Simulation summary

Within r2SCAN meta-GGA, ordered Mg2Sn0.5Si0.5O4 (P3m1) (in the Mg4GeSiO8 lattice) is found to have a mean electron effective mass of 0.47 m_e.
Within revPBE, ordered Hf0.5Zr0.5Ta0.5Nb0.5O4 (Cmm2) (+2% [100] uniaxial strain) (remark: doubtful) is found to have a density of states within about 0.4 eV of the Fermi level of 0.493 states/eV per atom.
4H-silicon carbide (P6_3mc) (under biaxial strain of +2% in the (0001) plane, other dimensions fixed) was studied in GFN1-xTB (tight binding), where its mean electron effective mass equals 0.55 m_e. In the lab, unstrained SiC (4H, P63mc) shows an electron mass of 0.36 m_e (conductivity).
Re2BiCsO8 (P-3m1) (+1.5% (0001) biaxial strain) was studied in DFT (PBEsol), where its volume equals 22.0 Å³/atom.
Within WC, MgGa2P2 (R-3m) is found to have a density of states within about 0.2 eV of the Fermi level of 0.077 states/eV per atom.
A sheet of InBi2Sb3Se9 was studied in HSE06@PBE, where its calculated band gap equals 1.10 eV.
CoHfSi2 (Pmmm) (in the HfTiSi2 lattice) was studied in DFT (PBEsol), where its net magnetic moment equals 0.00 μB/atom.
chalcopyrite magnesium silicon phosphide was studied in PBE+D3, where its calculated smallest direct gap equals 1.430 eV. Experimentally, it has a band gap of 2.34 eV (chalcopyrite, UV-vis-NIR transmittance).
Within DFT (PBE), V6Ho3Mg2 (Im-3m) is found to have a lattice constant a of 9.498 Å.
Within HSE06 hybrid DFT, a sheet of GaIn5Se6 (biaxially strained in plane by +3%) is found to have a calculated band gap of 1.96 eV.
Within DFT (PBE), ordered PbMo0.5W0.5O4 (I-4) is found to have a hole mass (harmonic mean over directions) of 1.504 m_e.
Within DFT (PBE), Nb2HfN3 (P2/m) (at 5 gigapascals) is found to have a density of states within about 0.4 eV of the Fermi level of 0.408 states/eV per atom.
Within r2SCAN meta-GGA, ordered Sn0.25Si0.5Ge0.25O2 (C2) is found to have a lowest optical phonon at the zone centre (negative if imaginary) of 69.09 cm⁻¹.
Ge3C (P6_3mc) was studied in RPBE, where its volume equals 18.5 Å³/atom.
Nb4BPTe2 (P-3m1) (+1.5% (0001) biaxial strain) was studied in PET-OMat-S (machine-learned potential), where its volume equals 18.6 Å³/atom.
molybdenum diarsenide (C2/m) (applied [001]–[010] shear of +5.4%) was studied in r2SCAN meta-GGA, where its density of states within about 0.2 eV of the Fermi level equals 0.312 states/eV per atom, its energy relative to the unstrained cell equals 11.52 meV/atom and its shear stress equals 3.980 GPa.
Pb3Si3C2 (P3m1) was studied in TPSS, where its density of states within about 0.2 eV of the Fermi level equals 0.396 states/eV per atom.
Within DFT (PBE), ordered In0.25Sc0.75N (Cmmm) is found to have a density of 5.344 g/cm³, a mean distance to the nearest neighbour of 2.253 Å, a lattice constant a of 6.416 Å, a lattice constant b of 9.163 Å, a lattice constant c of 3.232 Å and a mean distance from the In site to its 6 nearest neighbours of 2.330 Å.
Within MACE-MPA-0 (machine-learned potential), YCuOSe (R3m) (remark: without LO-TO splitting) is found to have a highest zone-center phonon frequency of 348 cm-1.
Within PBE+rVV10L, stannite-type FeCu2GeS4 is found to have a net magnetic moment of 0.48 μB/atom.
AlAg (P3m1) (in the CoAl lattice) was studied in DFT-LDA, where its density of states within about 0.2 eV of the Fermi level equals 0.234 states/eV per atom and its mean Fermi velocity equals 7.395 10⁵ m/s.
Within DFT (PBE), VZr11O24 (Pmm2) (+1% (001) biaxial strain) is found to have a longest distance from O to its first shell of neighbours of 2.671 Å and a strain normal to the (001) plane of -0.591 %.
Within GFN1-xTB (tight binding), Ti2LiSe4 (Fd-3m) (remark: without LO-TO splitting) is found to have a highest zone-center phonon frequency of 387 cm-1.
ordered Hf0.75Zr0.25O2 (Pmm2) (-1.6% (100) biaxial strain) was studied in DFT (PBEsol), where its mean electron effective mass equals 0.78 m_e.